Simulation summary

crystal, symmetry, system, method, remark, result, expt.
(11-20) Al3GaN4 surface, P3m1, t_film = 6.3 Å, HSE06@PBE, -, E_vac − E_VBM 6.72 eV, -
GeSiO4, P-421m, "(001) surface, 5.6 Å film", HSE06@PBE, -, calculated direct band gap 5.039 eV, -
(11-20) Ga2AsBi surface, R3m, t_film = 4.2 Å, vdW-DF-cx, -, electron affinity 3.49 eV, -
wurtzite aluminium nitride, P63mc, "arsenic replacing nitrogen, 1 out of 18", LDA, -, a-axis length 3.141 Å; c lattice constant 5.037 Å; mean distance between the dopant and its 4 nearest neighbours 2.244 Å; lattice volume change on a per-atom basis 4.772 %, -
Cr3Si-type PtNb3, -, "gold replacing platinum, 1 out of 8", PBEsol, -, substitution energy E_sub 1.18 eV, -
rocksalt cadmium monosulfide, Fm-3m, -, vdW-DF2, -, cell volume per atom 23.0 Å3/atom, CdS (F-43m): volume 24.81 Å³/atom (diffraction)
LaNiBP, P4/nmm, "(100) surface, 6.0 Å film", r²SCAN, -, calculated electronic band gap 0.00 eV, -
W2SeTe3, C2/m, "two-dimensional structure, 2-layer stack", LDA, -, electron affinity 4.09 eV, -
hexagonal La2O3, P-3m1, "(0001) surface, 6.2 Å film", LDA, -, electron affinity 2.25 eV, La2O3 (P-3m1): electron affinity 1.9 eV
(010) AlGa2In2P5 surface, Cm, t_film = 4.0 Å, HSE06@PBE, -, E_vac − E_VBM 6.03 eV, -
orthorhombic ZnSb, Pbca, "(001) surface, 4.0 Å film", HSE06@PBE, -, calculated electronic band gap 1.28 eV, bulk ZnSb (Pbca): band gap 0.5 eV (298 K)
Zr2CN, P4/mmm, "Hf substituting for Zr (next to 6 C), 4.17% Hf", PBE, -, a-axis length 3.287 Å; c lattice constant 13.98 Å; mean distance between the dopant and its 6 nearest neighbours 2.332 Å; lattice volume change on a per-atom basis -0.148 %, -
Bi2Sb2Se3Te3, C2/m, "(010) surface, 4.2 Å film", PBEsol, -, E_surf 0.29 J/m2, -
(11-20) CuPt-ordered Ga2AsSb surface, -, t_film = 6.2 Å, PBE, -, electron affinity 4.58 eV, -
(110) NaCl-type indium(II) telluride surface, -, t_film = 17.4 Å, revPBE+D3(BJ), doubtful, E_surf 0.66 J/m2, -
Zn2Ge2AsP3, C2, -, BLYP, -, ΔE_mix vs. I-42d ZnGeAs2 and I-42d ZnGeP2 5.020 meV/atom, -
(001) rutile magnesium difluoride surface, -, t_film = 7.7 Å, PBE, -, mean nearest-neighbor separation 1.935 Å; film thickness t from the outermost nuclear positions 6.240 Å; separation of the closest pair of atoms 1.891 Å, -
(110) L10 FeNi surface, P4/mmm, t_film = 5.2 Å, PBEsol, -, magnetic moment 1.73 μ_B/atom, -
(110) NbTaC2 surface, P4/mmm, t_film = 8.9 Å, PBE+SOC, -, work function 3.47 eV, -
WVS2Se2, P3m1, -, HSE06, -, maximum site-projected spin moment 1.036 Bohr magnetons, -
(010) MoWNb surface, Fmm2, t_film = 11.2 Å, LDA, -, E_surf 3.16 J/m2, -
(11-20) B2NP surface, R3m, t_film = 5.8 Å, HSE06, -, E_vac − E_VBM 5.94 eV, -
ZrHf6C7, R-3m, -, PET-MAD-S 1.6 (machine-learned potential), -, bulk modulus B 217 GPa, -
SnSiO4, Pmmm, -, r²SCAN, -, formation enthalpy -2.15 eV atom⁻¹, -
AlSc2N3, I4/mmm, "(001) surface, 19.6 Å film", r²SCAN, -, electron affinity 2.62 eV, -
MoTaV2C4, C2/m, "neutral molybdenum vacancy, 32 atoms/cell", r2SCAN+D3(BJ)+SOC, -, density of electronic states g(E) within roughly 0.4 eV on either side of the Fermi level 0.411 states/eV per atom, -
GaInAs2, P1, "neutral indium on the gallium site (site 1 of 3), 24-atom supercell, referenced to the pure elements", PBE+D3(BJ), doubtful: it includes the strain energy of another functional's geometry, energy of formation 0.26 eV, -
L10 PdZn, -, "indium replacing palladium, 1 out of 16", PET-OMAD-S (machine-learned potential), -, substitution energy E_sub 1.63 eV, -
MoTiN2, P-3m1, -, MACE-MPA-0 (machine-learned potential), -, C44 136.7 GPa, -
(11-20) Zn3MgS2Se2 surface, P3m1, t_film = 6.0 Å, PBE, -, E_vac − E_VBM 5.96 eV, -
Sn4Se7S, P1, -, r²SCAN, -, effective mass of electrons 0.28 mₑ, -
Ti2MnCo, Fm-3m, -, PBE, -, density of electronic states g(E) within roughly 0.4 eV on either side of the Fermi level 0.544 states/eV per atom, -